Computed values

* CoNi [P-3m1, no. 164]: r2SCAN density of states within about 0.4 eV of the Fermi energy 0.854 states/eV per atom, spin polarization around the Fermi energy -65.08 %, maximum local spin moment 1.882 μ_B; vs experiment: CoNi (alloy, Fm-3m): ordered moment = 1.8 μB (for Co, neutron diffuse scattering)
* Ga2Al3Sb5 [I-4m2], neutral Sb vacancy (next to 4 Ga), 30-atom cell, from the pure elements: HSE06 (remark: doubtful: it includes the strain energy of another functional's geometry) E_form 3.44 eV
* TiSnTaSe6 [P3m1, no. 156], I substituting for Se (site 6 of 6), 1 out of 24: r2SCAN (remark: doubtful: it includes the strain energy of another functional's geometry) substitution energy -0.06 eV
* V6CrRu [P4/mmm]: PBEsol V/N 12.6 Å^3/atom
* Ba2ZnAsSb [P21/m, no. 11]: MACE-MPA-0 (machine-learned potential) V/N 35.9 Å^3/atom
* tantala [Cmmm, no. 65], neutral Ti interstitial, pure-element reservoirs, 28-atom supercell: r2SCAN E_form 0.53 eV
* Sr2Ca4SeTe5 [C2/m, no. 12]: HSE06 mixing enthalpy with respect to C2/m Sr6SeTe5 and C2/m Ca6SeTe5 8.864 meV per atom
* (1 1 0) Cs2Zn2STe2 surface [C2/m, no. 12], 8.2 Å thick: HSEsol VBM depth below vacuum 4.36 eV
* CaBiSe2Br [C2/m, no. 12]: PBEsol V/N 29.4 Å^3/atom
* LaCu4In [F-43m], neutral Cu vacancy, 24-atom cell, from the pure elements: HSE06 (remark: doubtful: it includes the strain energy of another functional's geometry) E_form 0.98 eV
* (1 0 0) Y3PSb2 surface [I4/mmm, no. 139], 8.4 Å thick: r2SCAN+SOC density of states within about 0.2 eV of the Fermi energy 0.202 states/eV per atom
* ScZrZn3, film, in (010) orientation,, film thickness ~13 Å, plane indexed on the ordered lattice, Lu replacing the outermost Sc atoms: HSE06 theoretical energy band gap 0.00 eV
* (1 0 0) KGeNO surface [Pca21, no. 29], 8.6 Å thick: HISS+SOC theoretical energy band gap 4.30 eV
* Zr4InC2Se [P-6m2], neutral Zr vacancy (site 2 of 2), 32-atom cell, from the pure elements: PET-MAD-S 1.6 (machine-learned potential) E_form 4.93 eV
* SrCuGe [P63/mmc, no. 194], neutral Ge vacancy, pure-element reservoirs, 24-atom supercell: r2SCAN E_form 1.82 eV
* trigonal selenium, Mo substitutional, 1.85% Mo-doped: BEEF-vdW total spin magnetic moment of the cell 2 μ_B, maximum local spin moment 1.383 μ_B
* CaMg5Cu2 [Immm], (010) surface, 4.1 Å film: HSEsol (remark: doubtful) density of states within about 0.2 eV of the Fermi energy 0.674 states/eV per atom
* TaNb2W3Al2 [C2, no. 5]: PBEsol V/N 16.1 Å^3/atom
* Y2Fe2CSi2 [C2/m, no. 12], neutral Y-on-Fe antisite, pure-element reservoirs, 28-atom supercell: HSE06 (remark: doubtful: it includes the strain energy of another functional's geometry) E_form 2.88 eV
* La3Pd2NiSn3 [P-62m]: PBEsol V/N 22.6 Å^3/atom
* YNbSn [P4/nmm], (100) surface, 10.4 Å film: MS1 (remark: doubtful: it includes the strain energy of another functional's geometry) specific surface energy 1.55 J/m²
* Si2CGe [Pmm2, no. 25]: PBEsol density of states within about 0.4 eV of the Fermi energy 0.170 states/eV per atom
* CuAu3Ag2Zn8 [Pm, no. 6]: PET-OMat-S (machine-learned potential) E_f -0.14 eV/atom
* Fr2Se3 [Cmc21, no. 36]: PBEsol bulk modulus K 11 GPa